When cobalt replacing platinum (site 3 of 3) in PuPt5 (space group Cm) (1 in 30) is calculated with PET-OMat-S (machine-learned potential), the substitution energy is 0.49 eV.
We ran HSE on a neutral mercury monovacancy in HgMnF6 (space group R-3) (32-atom cell) and found that its calculated widest band gap in the vicinity of the Fermi level is 3.214 eV, its calculated energy gap between occupied and unoccupied states is 0.022 eV, its total spin moment ms of the cell is 10 μ_B and its highest spin moment of any atom is 2.673 μ_B.
We ran r²SCAN on the (11-20) surface plane of Hf4BiAsP2 (space group P-6m2) (3.7 Å film) and found that its work function is 4.54 eV.
We ran SOGGA on a neutral Zr vacancy (site 1 of 2) in Zr3Cr2N5 (space group C2/m) (30-atom cell, from the pure elements) (remark: doubtful: it includes the strain energy of another functional's geometry) and found that its E_form is 3.39 eV.
In the lab, MgSiAs2 (I-42d) shows a = 5.908, c = 10.6 Å. We ran HSE on chalcopyrite MgSiAs2 (space group I-42d) and found that its length of lattice vector a is 5.910 Å, its cell parameter along the c axis is 10.69 Å, its density is 3.599 g/cm3, its mean nearest-neighbor separation is 2.421 Å and its avg. distance from Si to its 4 NNs is 2.356 Å.
When a (110)-oriented film of GaN (about 8 Å thick, with Sc for the outermost Ga) is calculated with LDA, the E_vac − E_VBM is 3.14 eV.
When a neutral aluminum antisite on the silver site (14-fold site) in Ag3Zn3Al2 (space group C2/m) (32-atom cell, from the pure elements) is calculated with GGA-PBEsol, the E_form is 0.35 eV.
When Cu substituting for In in corundum-type In2O3 (space group R-3c) (1 in 12) is calculated with HSE, the substitution energy is 3.97 eV.
When the (101) surface plane of Pd3Cu2 (space group P4/mmm) (10.8 Å film) is calculated with SG4, the work function is 4.75 eV.
We ran HSE on Ni2AuCu (space group I-4m2) and found that its net magnetization is 0.41 μB/atom.
We ran HSEsol on Ti2Cu3Al3 (space group Pmmm) and found that its average DOS within approximately ±0.4 eV of the Fermi level is 0.538 states/eV per atom.
When Ga6As5Sb (space group Pm) is calculated with r²SCAN, the calculated widest band gap in the vicinity of the Fermi level is 0.424 eV and the calculated energy gap between occupied and unoccupied states is 0.424 eV.
When a neutral indium monovacancy (site 1 of 4) in In4Al2N5As (space group Cm) (36-atom cell) is calculated with optB88-vdW, the average DOS within approximately ±0.4 eV of the Fermi level is 0.197 states/eV per atom.
We ran HSE on CrAlF6 (space group R-3) and found that its calculated electronic band gap is 5.51 eV.
When palladium replacing niobium in rhombohedral LiNbO3 (space group R3c) (1 in 8) is calculated with r2SCAN-L, the total spin moment ms of the cell is 1 μ_B and the highest spin moment of any atom is 0.220 μ_B.
We ran HISS on a neutral S-on-Ni antisite in NiAsS (space group P213) (24-atom cell) and found that its average DOS within approximately ±0.4 eV of the Fermi level is 0.320 states/eV per atom.
When the (0001) surface plane of Ca3Sn (space group P63/mmc) (5.6 Å film) is calculated with r²SCAN, the work function is 3.12 eV.
When magnesium replacing indium in TiAl3-type Pd3In (1 in 8) is calculated with r²SCAN, the substitution energy is 0.15 eV.
We ran HSE on Co2NiPd2Pt5Cu6 (space group P1) (remark: doubtful: it includes the strain energy of another functional's geometry) and found that its energy relative to the composition-weighted average of Co2Ni3Pt5Cu6 and Co2Pd3Pt5Cu6 in their P1 forms is -0.674 meV/atom.
When a sheet of Pd2S3 (space group Pmmn) (2 layers) is calculated with rVV10, the calculated lowest direct band-gap energy E_dir is 0.548 eV.
When zirconium replacing copper in ilmenite-type CuVO3 (space group R-3) (1 in 8) is calculated with HSE, the calculated widest band gap in the vicinity of the Fermi level is 0.940 eV, the calculated energy gap between occupied and unoccupied states is 0.940 eV, the total spin moment ms of the cell is 3 μ_B and the highest spin moment of any atom is 1.004 μ_B.
When MoCoSi (space group Pnma) is calculated with r2SCAN+rVV10, the V/N is 12.3 Å³/atom.
We ran v2-sregTM on TiTa2WN4 (space group P3m1) and found that its average DOS within approximately ±0.2 eV of the Fermi level is 0.253 states/eV per atom.
We ran HSE on a (100)-oriented film of YInGaN3 (about 11 Å thick (on the ordered crystal's own axes), with Sb for the outermost N) and found that its calculated lowest direct band-gap energy E_dir is 1.266 eV.